DFT results

NiO2F2 (P-1), -1.2% uniaxial strain along [010] by r2SCAN+rVV10 → calculated band gap Eg 1.03 eV
Ni3Ag2AuIn6 intermetallic (R-3) by optB86b-vdW (remark: doubtful: it includes the strain energy of another functional's geometry) → formation energy per atom -0.06 eV per atom
HfNi6Sn intermetallic (P4/mmm) by r2SCAN → density of states N(E) averaged over approximately EF ± 0.2 eV 0.365 states/eV per atom
ordered Cs0.5Na0.5Br (R-3m), P = 3 GPa by HISS → calculated band gap Eg 5.89 eV
ReAlPb intermetallic (I4mm) by SOGGA → average volume per atom 17.2 A^3/atom
AsO3Y (R3m) by PBEsol → formation energy per atom -2.44 eV per atom
TeO3 (R-3c), -1.2% biaxial strain in the (0001) plane by HSE06 → calculated band gap Eg 2.96 eV [lab value: unstrained TeO3 (VF3-type rhombohedral (phase I, beta-TeO3), R-3c): band gap 3.25 eV (powder)]
Na2AcLuS4 (P2/m) by r2SCAN → calculated band gap Eg 2.84 eV
CSi3 (Cmcm) by MS2 → average volume per atom 14.8 A^3/atom
fluorite-type In2Pt, [110], [001] shear strain component = +3% by SevenNet-l3i5 (machine-learned potential) (remark: without LO-TO splitting) → highest optical phonon frequency at Γ 120 cm⁻¹
BaPdO3 (barium palladium oxide) (Pm-3m) by WC → average volume per atom 13.2 A^3/atom
CaHg2Zn2S5 (R3m) by r2SCAN → effective mass of electrons 0.16 mₑ